According to DFT-PBEsol, hexagonal PbSi₂C₃ [#186] has a length of lattice vector a of 3.277 Å and a unit cell dimension c of 16.39 Å.

According to DFT-PBE, tetragonal TaNb₂Ru₉ [#123] has a length of lattice vector a of 3.892 Å and a unit cell dimension c of 11.69 Å.

According to DFT-PBE, rhombohedral SnMgSe₂ [#166] has a length of lattice vector a of 4.100 Å, a unit cell dimension c of 20.30 Å, a ρ_calc of 5.072 g/cm³, a mean distance to the closest neighbouring atom of 2.857 Å and an average distance d_avg from Sn to the 6 nearest atoms of 3.027 Å.

According to r2SCAN+D3(BJ), trigonal MoWS₃Se [#156] has a length of lattice vector a of 3.200 Å and a unit cell dimension c of 25.07 Å.

According to DFT-PBE, orthorhombic FeCoB₂ [#31] has a length of lattice vector a of 2.991 Å, a cell parameter along the b axis of 5.318 Å and a unit cell dimension c of 3.956 Å.

At the PBE+D3(BJ) level, Sb substituting for Se in SnSSe [P63mc] (under +1.6% of biaxial strain in the (0001) plane (on the ordered crystal's own axes), 25% Sb) shows a length of lattice vector a of 3.814 Å, an average nearest-neighbor distance at the 3-coordinate dopant site of 2.789 Å and a change in average atomic volume of -0.001 %.

At the DFT-PBE level, Bi substituting for Pb (site 1 of 3) in Pb3GeSi3C5 [P3m1] (1 in 9) shows a length of lattice vector a of 3.562 Å, a unit cell dimension c of 17.93 Å, an average nearest-neighbor distance at the 4-coordinate dopant site of 2.308 Å and a change in average atomic volume of 0.561 %.

According to DFT-PBE, tetragonal Zr₂Au [#139] has a length of lattice vector a of 3.309 Å, a unit cell dimension c of 11.68 Å, a ρ_calc of 9.854 g/cm³, a mean distance to the closest neighbouring atom of 2.998 Å and a shortest interatomic distance of 2.998 Å. In the lab, Zr2Au (I4/mmm) shows a = 3.28, c = 11.6 Å (C11b).

According to DFT-PBE, substitutional nitrogen on the sulfur site (NS) (6-fold site) in monoclinic Rb₂GeS₃ [#12] (16.7% N substitution) has a length of lattice vector a of 13.28 Å, a cell parameter along the b axis of 6.950 Å, a unit cell dimension c of 9.743 Å, an average distance from the dopant atom to the nearest neighboring atom of 1.815 Å and a change in average atomic volume of -5.488 %.

At the DFT-PBEsol level, monoclinic Al₆P₅As [#6] shows a length of lattice vector a of 6.740 Å, a cell parameter along the b axis of 3.895 Å and a unit cell dimension c of 9.533 Å.

According to DFT-r2SCAN, α-BiB₃O₆ has a length of lattice vector a of 7.088 Å, a cell parameter along the b axis of 5.081 Å and a unit cell dimension c of 6.546 Å. In the lab, BiB3O6 (C2) shows a = 7.116, b = 4.993, c = 6.508 Å (monoclinic, crystal structure from earlier work, on the paper's own axes).

At the DFT-PBE level, substitutional tin on the antimony site (SnSb) (site 2 of 2) in rhombohedral Sb₂FeGaO₆ [#146] (1 out of 6) shows a length of lattice vector a of 5.572 Å, a unit cell dimension c of 14.22 Å, an average nearest-neighbor distance at the 3-coordinate dopant site of 2.112 Å and a change in average atomic volume of -4.747 %.